DFT results

MnZnO2 in P3m1 by DFT-PBEsol (remark: not the ground state) → volume 12.5 Å³/atom
orthorhombic VMn5P4 in Cmc21 by DFT-PBE → volume 12.3 Å³/atom
orthorhombic GdScO3 in Pnma, uniaxial strain ε = -1.5% along [100] by DFT-PBE → volume 12.7 Å³/atom [measured: unstrained GdScO3 (Pnma): volume = 12.47 Å³/atom (diffraction)]
Cs2HfS3 in P21/m, -2.25% uniaxial strain along [001] by DFT-PBEsol → volume 28.2 Å³/atom
trigonal SnSSe in P-3m1, +1.5% equibiaxial strain in (0001) by PBE+D3(BJ) → volume 24.4 Å³/atom
ZrS2 in P-3m1, -0.75% biaxial strain in the (0001) plane by PBE+D3(BJ) → volume 21.5 Å³/atom
C14 YOs2, -1.5% equibiaxial strain in (0001) by DFT-r2SCAN → volume 17.6 Å³/atom
HgMg2SeTe2 in P3m1, -1.2% biaxial strain in the (0001) plane by PBE+D3(BJ) → volume 31.3 Å³/atom
Hf2CAs in R-3m by DFT-PBEsol → volume 15.6 Å³/atom
monoclinic Ni8GeSi7 in Pm, uniaxial strain ε = +1.2% along [001] by PET-OMat-S (machine-learned potential) → volume 12.3 Å³/atom
GaAlN2 in P3m1, -0.5% biaxial strain in the (0001) plane by DFT-r2SCAN → volume 11.0 Å³/atom
TaNb3P4 in C2, +1% uniaxial strain along [100] by DFT (LDA) → volume 15.4 Å³/atom